Computed values

BN (Fmm2), -2.4% uniaxial strain along [100] by rev-vdW-DF2 → lattice parameter a 2.452 Å, unit cell dimension b 6.579 Å, lattice parameter c 4.368 Å, D_calc 2.339 g/cm3, ⟨dNN⟩ 1.430 Å, shortest N nearest-neighbour distance 1.430 Å; vs measured: unstrained BN (cubic, F-43m): density = 3.48 g/cm³ (theoretical full density)
Ba3Fe2TeO9 (P63mc, hexagonal) by PBE+U → lattice parameter a 5.829 Å, lattice parameter c 14.40 Å
Ti2BiAlO6 (P4/mmm, tetragonal) by r²SCAN → lattice parameter a 3.909 Å, lattice parameter c 7.796 Å, D_calc 5.962 g/cm3, ⟨dNN⟩ 2.101 Å, shortest Ti nearest-neighbour distance 1.923 Å, maximum first-shell Ti–neighbour separation r_max 1.975 Å
Mo4S5SeTe2 (P3m1, trigonal) by rev-vdW-DF2 → lattice parameter a 3.273 Å, lattice parameter c 25.67 Å, D_calc 6.126 g/cm3, ⟨dNN⟩ 2.482 Å
Sc3GaAlN5 (I4mm, tetragonal), -0.75% isotropic strain within the (001) plane by r²SCAN → lattice parameter a 3.088 Å, lattice parameter c 21.96 Å, D_calc 4.785 g/cm3, ⟨dNN⟩ 2.138 Å, shortest Al nearest-neighbour distance 2.087 Å, maximum first-shell Al–neighbour separation r_max 2.183 Å
Nb2WMo2 (R-3m), -3% biaxial strain in the (0001) plane by r²SCAN → lattice parameter a 4.405 Å, lattice parameter c 14.49 Å, D_calc 11.49 g/cm3, ⟨dNN⟩ 2.706 Å, shortest Mo nearest-neighbour distance 2.693 Å, maximum first-shell Mo–neighbour separation r_max 2.922 Å
YB3O6 (yttrium metaborate) (Ibam, orthorhombic), -2.4% isotropic strain within the (100) plane by r²SCAN → lattice parameter a 6.165 Å, unit cell dimension b 8.127 Å, lattice parameter c 7.573 Å, D_calc 3.804 g/cm3, ⟨dNN⟩ 1.456 Å, shortest B nearest-neighbour distance 1.326 Å
RuAs (ruthenium arsenide) (Pnma, orthorhombic) by r²SCAN → lattice parameter a 5.699 Å, unit cell dimension b 3.374 Å, lattice parameter c 6.332 Å, D_calc 9.602 g/cm3, ⟨dNN⟩ 2.455 Å, minimum distance from Ru to any other atom 2.455 Å; vs measured: a = 5.717, b = 3.338, c = 6.313 Å (powder X-ray diffraction, on the paper's own axes)